DFT results

Ga3AlB2N6 (Cm) was studied in rev-vdW-DF2, where its computed smallest direct gap equals 1.829 eV. Within DFT (PBEsol), GaSc2N3 (P3m1) is found to have a computed smallest direct gap of 2.406 eV. GeTi3O8 (P312) (-1.5% uniaxial strain along [0001]) was studied in GFN1-xTB (tight binding), where its computed smallest direct gap equals 3.209 eV. Within GW (G0W0@PBE), MgZn2O3 (P3m1) is found to have a computed smallest direct gap of 2.738 eV. Experimentally, MgZn2O3 (alloy, P63mc) has a band gap of 3.99 eV (film, optical transmission). Within HSE06@PBE, niobium pentoxide (Pbam) is found to have a computed smallest direct gap of 4.426 eV. In experiments on Nb2O5 (orthorhombic T-phase, Pbam), the band gap is 3.42 eV (powder, UV-vis spectroscopy). yellow thallium iodide was studied in DFT (PBE), where its computed smallest direct gap equals 2.078 eV. Measurements on it find a band gap of 2.79 eV. aluminum nitride (Fm-3m) (+1.6% (111) biaxial strain, out-of-plane dimension fixed) was studied in GW (G0W0@PBE), where its computed smallest direct gap equals 6.633 eV. In the lab, AlN (F-43m) shows a smallest direct gap of 5.93 eV (film, spectroscopic ellipsometry). PbMgSSe (Pmm2) was studied in hybrid DFT (HSE06), where its computed smallest direct gap equals 2.443 eV. InScO3 (P3m1) (-2.4% biaxial strain in the (11-20) plane) was studied in GLLB-SC, where its computed smallest direct gap equals 4.383 eV. A 2D sheet of Bi3Sb3Se2STe6 was studied in hybrid DFT (HSE06), where its computed smallest direct gap equals 1.599 eV. InGa3Se3S (P3m1) (pressurized to 3 GPa) was studied in rev-vdW-DF2, where its computed smallest direct gap equals 0.484 eV. Within DFT (LDA), Lu2GaInO6 (P-6m2) is found to have a computed smallest direct gap of 2.327 eV.